Computed values

formula  symmetry  system  lab value  method  remark  result
CoAg₂Br₄  I4̄2m, #121  -  -  r2SCAN+rVV10  -  density 4.87 g/cm³; energy above competing phases 56 meV/atom; cohesive energy 2.93 eV/atom
CdSeO₃  Pnma, #62  -  -  r2SCAN+rVV10  -  magnetic moment 0.00 μB per atom
Co₂LiNaO₄  P6₃/mmc, #194  -  -  r2SCAN+rVV10  -  volume 8.5 Å³ per atom
CrSbO₄  I4₁md, #109  -  -  r2SCAN+U+rVV10  -  formation energy -2.01 eV per atom
AlLuO₃  P6₃cm, #185  -  -  hybrid DFT (HSE06)  -  calculated band gap 5.59 eV
Ir₂NaSi₂  I4/mmm, #139  spin-paired calculation  -  DFT (r2SCAN)  -  density 9.48 g/cm³; cohesive energy 5.60 eV/atom; states at Fermi level 0.445 per eV per atom
Fe₂GeO₅  C2/c, #15  -  -  r2SCAN+U  -  largest atomic moment 3.86 μB; magnetisation 0.00 T; lead of parallel spins over the best other order -140 meV per magnetic atom
BeMnAs  Pnma, #62  -  -  r2SCAN+rVV10  -  density 5.65 g/cm³; energy above competing phases 231 meV/atom; cohesive energy 3.57 eV/atom; states at Fermi level 0.25 per eV per atom
ZrSeS₂  P2₁/m, #11  -  -  DD-r2SCANH with spin-orbit coupling  -  calculated band gap 1.52 eV
half-Heusler LiInSn  F-43m  -  -  DFT (r2SCAN)  -  density 5.26 g/cm³; cohesive energy 2.71 eV/atom; states at Fermi level 0.017 per eV per atom
BiAuCs₂  P3̄m1, #164  -  -  hybrid DFT (HSE06)  -  calculated band gap 0.00 eV
Ni₃Co₂Th  P6/mmm, #191  double counting: fixed, kelvin: 600  -  PBEsol+DMFT at 600 K with a fixed double counting, paramagnetic  -  paramagnet's gap by DMFT 0.0 eV; mass enhancement by DMFT 1.8; electronic heat capacity coefficient γ by DMFT, per formula unit 59.5 mJ/(mol K²); paramagnet's largest lasting local moment along one axis by DMFT 0.6 μB; largest instantaneous local moment along one axis by DMFT 1.52 μB
MgNi2Sn  Fm-3m  -  -  DFT (r2SCAN)  -  magnetic moment 0.00 μB per atom
TlKTe₂  I4̄, #82  -  -  DFT-PBEsol  -  formation energy -0.51 eV per atom
MoFeBa₂O₆  I4/mmm, #139  -  MoFeBa2O6 (Fm-3m): volume = 13.13 Å³/atom (diffraction)  r2SCAN+U  -  volume 13.5 Å³ per atom
FeMn₂O₄  C2/c, #15  -  FeMn2O4 (spinel): saturation moment per atom = 0.221 μB  DFT (r2SCAN)  -  largest atomic moment 3.83 μB; magnetisation 0.00 T; lead of parallel spins over the best other order -171 meV per magnetic atom
spinel VFe₂O₄  -  -  -  DFT (r2SCAN)  -  volume 10.6 Å³ per atom
Co8Al  R-3  -  -  DFT (r2SCAN)  -  formation energy -0.09 eV per atom
Mn₄Sr₃Si₂As₂  I4/mmm, #139  -  -  DFT (r2SCAN)  -  magnetic moment 0.00 μB per atom
BaZrB₂O₆  C2/c, #15  -  -  DFT (r2SCAN)  -  magnetic moment 0.00 μB per atom
KRbCsAs₇  P1, #1  -  -  hybrid DFT (HSE06)  -  calculated least direct gap 2.35 eV
RuMnO₄  I4₁md, #109  -  -  r2SCAN+U  the magnetic order is undecided  largest atomic moment 2.69 μB; magnetisation 0.00 T
Rb2AgAuBr6  C2/m  -  -  r2SCAN+rVV10  -  magnetic moment 0.00 μB per atom
Tc₂TaLu  P4/mmm, #123  -  -  DFT (r2SCAN)  -  volume 17.3 Å³ per atom